First-principles data

HfTi2N3 (P-3m1), (10-10) surface, 10.6 Å film by SCAN → electron work function 4.1 eV
ZnSnCTe(11-20) surface (R3m, rhombohedral), 5.6 Å film by LDA → electron work function 4.3 eV
ZrTeSe, atomically thin sheet by PBEsol → electron work function 5.0 eV
hcp Re(0001) surface, 11.1 Å film by r2SCAN → electron work function 5.0 eV; vs expt.: work function = 5.15 eV ((0001) face)
B11 TiAg(110) surface, 4.1 Å film by PBEsol → electron work function 4.0 eV
Cu3Zn(11-20) surface (R-3m, rhombohedral), 5.1 Å film by PBE → electron work function 4.3 eV
half-Heusler ZrPtSn(110) surface, 11.3 Å film by r2SCAN → electron work function 4.2 eV
GeSiCSn (P3m1), (11-20) surface, 5.6 Å film by PBE → electron work function 4.9 eV
GeSi3C3Sn (P3m1), (11-20) surface, 8.4 Å film by PBEsol → electron work function 4.7 eV
Ca3Hg2, (100)-oriented film, about 8 Å thick, with Tl for the outermost Hg by PBE+D4 → electron work function 3.2 eV
ordered Zr0.5Ti0.5Te2 (P2/m, monoclinic), atomically thin sheet, 2 layers by LDA → electron work function 5.2 eV
Y2Sc2Si3(11-20) surface (P-6m2, hexagonal), 11.8 Å film by PBEsol → electron work function 3.8 eV
theta-Al2Cu(101) surface (I4/mcm, tetragonal), 9.4 Å film by PBEsol → electron work function 4.6 eV
TiPdSi2(010) surface (Pmc21, orthorhombic), 9.5 Å film by PBEsol → electron work function 4.7 eV
TaW, (100)-oriented film, about 8 Å thick, with Ti for the outermost Ta by AM05 → electron work function 3.6 eV
NbWSn2S8 (Cm, monoclinic), atomically thin sheet, 1 layer by PBE+D3(BJ) → electron work function 5.9 eV